DFT results

monoclinic HfO2 by r2SCAN => bulk modulus 213 GPa [measured: bulk modulus = 195 GPa (X-ray diffraction under pressure)]
2H-WS2 (P63/mmc, no. 194) by r2SCAN+rVV10 => lowest optical phonon at the zone centre (negative if imaginary) 24.88 cm⁻¹, mean lattice thermal conductivity at 300 K 133.8 W/(m K), lattice thermal conductivity across the c axis at 300 K 199.2 W/(m K), mean lattice thermal conductivity at 300 K with a single isotope of each element 185.9 W/(m K) [measured: thermal conductivity = 53 W/(m K) (bilayer), thermal conductivity = 124 W/(m K) (in the basal plane, 295 K)]
SrZrSi2O7 (Cmcm, no. 63) by HSE12 => computed smallest direct gap 7.026 eV
Ag3AsO4 (P-43n, no. 218) by r2SCAN => density of states within about 0.4 eV of the Fermi level 0.252 states/eV per atom